First-principles data

L21 MnFe$_{2}$Si | PET-OMat-S (machine-learned potential) | volume per atom: 10.9 Å3/atom [experiment: volume 10.92 Å³/atom (diffraction)]
orthorhombic BaCa$_{2}$S$_{3}$ [Immm] | PET-OMat-S (machine-learned potential) | polycrystalline shear modulus in the Voigt-Reuss-Hill approximation: 22.35 GPa | Hill-averaged Young's modulus: 57.14 GPa | ν (Hill average): 0.279 | aggregate compressional wave velocity V$_{P}$: 4.844 km/s | speed of sound (shear waves, polycrystal): 2.684 km/s | Debye temperature from elastic constants: 293.2 K
tetragonal CuAuCdSnTe$_{4}$ [I$\bar{4}$] | DFT (PBEsol) | volume per atom: 30.9 Å3/atom
HfTaVSi6 [P2] | r2SCAN+D3(BJ) | volume per atom: 14.1 Å3/atom
tetragonal Sr$_{2}$ScSbO$_{6}$ [I4/m], -0.8% equibiaxial strain in (110) | r2SCAN meta-GGA | lowest zone-center optical phonon frequency (negative if imaginary): -63.82 cm⁻¹ | mean electronic dielectric constant ε$_{∞}$: 3.886 | polarization-averaged long-wavelength refractive index: 1.971
tetragonal Mg$_{2}$ScAg$_{3}$ [P4/mmm] | r2SCAN meta-GGA | volume per atom: 18.7 Å3/atom
tetragonal ordered In$_{0.2}$Ga$_{0.8}$Bi [I$\bar{4}$m2] | SevenNet-l3i5 (machine-learned potential) | lowest zone-center optical phonon frequency (negative if imaginary): 23.36 cm⁻¹
NiAs-type ScTe [P63/mmc], +3% uniaxial strain along [11-20], other dimensions held | optB86b-vdW (remark: doubtful) | average electron speed at the Fermi level: 2.633 10⁵ m/s
Li2BaTiO4 [I-42m], +1.5% uniaxial strain along [001] | r2SCAN meta-GGA | volume per atom: 13.4 Å3/atom
hexagonal MgZrAu$_{2}$ [P6$_{3}$/mmc] | DFT (PBEsol) | electron-phonon resistivity at 300 K: 62.7 μΩ cm
tetragonal ordered Hf$_{1.5}$Ti$_{0.5}$Pd [P4mm] | r2SCAN meta-GGA | density of electronic states g(E) within roughly 0.2 eV on either side of the Fermi level: 0.637 states/eV per atom
rhombohedral CdPb$_{2}$Zn$_{2}$Se$_{5}$ [R3m] | r2SCAN meta-GGA | E$_{form}$: -0.62 eV atom⁻¹